With PBEsol, we obtain for Mg2Cd2Se3Te (space group Pm) a conduction-band effective mass of 0.12 m₀. Calculations on Cd2In2O5 (space group R3m) with PBEsol yield an E_form of -1.32 eV per atom. Calculations on VRuIrGa (space group F-43m) (at 1.5 GPa) with LDA yield an atomic volume of 13.1 A^3/atom. Calculations on SrSbS2Cl (space group C2/m) with PBEsol yield a bulk modulus B of 27 GPa. With PBEsol, we obtain for Cd5AuAg2 (space group Immm) a transverse wave speed c_T in a polycrystalline solid of 1.526 km/s and a Debye temperature from elastic constants of 193.5 K. Calculations on In3GaSe2S2 (space group R3m) (+1% biaxial strain in the (0001) plane) with rVV10 (remark: without LO-TO splitting) yield a top zone-centre optical mode of 263 cm⁻¹. Calculations on NaScAg2Cl6 (space group R3) (+0.75% biaxial strain in the (0001) plane) with r2SCAN yield a lowest zone-centre optic mode frequency (negative when imaginary) of 33.93 cm⁻¹, an ε_∞ (isotropic average) of 3.412, a direction-averaged n(0) of 1.847 and a birefringence n_∥ − n_⊥ relative to the optic axis of -0.047. Calculations on Ba3SrSn2S8 (space group C2) with HSE06 yield an atomic volume of 29.9 A^3/atom. Calculations on tetragonal SrRuO3 (space group I4/mcm) (+0.5% biaxial strain in the (110) plane) with HSE06 yield a calculated energy gap of 0.00 eV. As measured, unstrained SrRuO3 (Pnma) has a band gap of 0 eV (a metal, no gap). Calculations on 1T-NbSe2 (+0.75% uniaxial strain along [1-100]) with vdW-DF-cx yield a lowest zone-centre optic mode frequency (negative when imaginary) of 144.9 cm⁻¹. Calculations on Cs2Li4BiSb (space group Pmm2) with HSEsol+SOC yield a conduction-band effective mass of 0.20 m₀. With r2SCAN, we obtain for BaPt2Cu3 (space group P6/mmm) an intrinsic resistivity at 300 K of 15.3 μΩ·cm. With r2SCAN, we obtain for Bi2Se3 (space group P2_1/m) (-4.5% biaxial strain in the (100) plane, other dimensions held) (remark: doubtful) an ε_∞ (isotropic average) of 14.44 and a direction-averaged n(0) of 3.800. As measured, unstrained Bi2Se3 (phase not stated) has an electronic permittivity of 29 (in the basal plane, 15 K, infrared reflectance). Calculations on VMoGe4 (space group C2/m) with PET-OMAD-S (machine-learned potential) yield an E_form of -0.23 eV per atom. With vdW-DF-cx, we obtain for IrAg2CuAl4 (space group P3m1) (remark: doubtful: it includes the strain energy of another functional's geometry) an E_form of -0.28 eV per atom. Calculations on Au (+0.75% uniaxial strain along [111]) with r2SCAN+D4 (remark: doubtful: the k-mesh, or the interpolation on it, may be too coarse) yield an E(ε) − E(0) of -0.152 meV per atom and an axial stress under uniaxial loading (tensile positive) of -0.104 GPa. With LDA, we obtain for SiAsS (space group P-1) (remark: doubtful: it relaxed to a cell whose proportions differ from the given one's by over 8%) a lowest zone-centre optic mode frequency (negative when imaginary) of 109.0 cm⁻¹. Calculations on TiNb2Al9 (space group Fmmm) with PBEsol yield a lowest zone-centre optic mode frequency (negative when imaginary) of 126.9 cm⁻¹. With HSE06, we obtain for AgCoPd2As2 (space group P-4m2) (on the lattice of RhCoPd2As2) a net magnetization of 0.26 μB/atom. Calculations on Li2Te (space group P6_3/mmc) with HSE06 yield a calculated minimum direct energy gap of 3.296 eV. Calculations on Mo8SiGe3 (space group P422) with PBEsol yield a lowest zone-centre optic mode frequency (negative when imaginary) of 103.3 cm⁻¹. With LDA, we obtain for Cd3Sc3Sb3SeS2 (space group Cm) a conduction-band effective mass of 0.19 m₀. Calculations on Ta3C2P (space group P6_3/mmc) (on the lattice of Zr3C2P) with HSE12s yield an average DOS within approximately ±0.4 eV of the Fermi level of 0.441 states/eV per atom. Calculations on HgMg3Se3Te (space group P3m1) (+1.2% biaxial strain in the (11-20) plane) with B3LYP+SOC yield a calculated minimum direct energy gap of 1.117 eV, an E(ε) − E(0) of 1.808 meV per atom and an average in-plane stress (σ_xx + σ_yy)/2 (tensile > 0) of 0.823 GPa. Calculations on ScInN2 (space group I4_1/amd) (+0.75% biaxial strain in the (001) plane) with MN15 yield a calculated energy gap of 4.03 eV. Calculations on Ca2Pd3Au (space group R-3m) with r2SCAN+SOC yield a calculated energy gap of 0.00 eV. With HISS, we obtain for Ge3Sn3Se2Te4 (space group C2/m) a calculated energy gap of 0.40 eV. With PBEsol, we obtain for Ga2SnS (space group I-42d) an atomic volume of 24.7 A^3/atom. With HSE06, we obtain for Hf2RhAu3 (space group P4mm) a calculated energy gap of 0.00 eV. Calculations on FrLaO2 (space group P63/mmc) (on the lattice of FrYO2) with r2SCAN yield an average distance from each atom to its closest neighbor of 2.565 Å and an average of the 6 shortest interatomic distances from the La site of 2.402 Å. Calculations on Na2InBi (space group Cmcm) with HISS yield an atomic volume of 29.6 A^3/atom. Calculations on BaCa3Se4 (space group Cmmm) (on the lattice of BaCa3S4) with HSE06 yield a calculated minimum direct energy gap of 2.561 eV.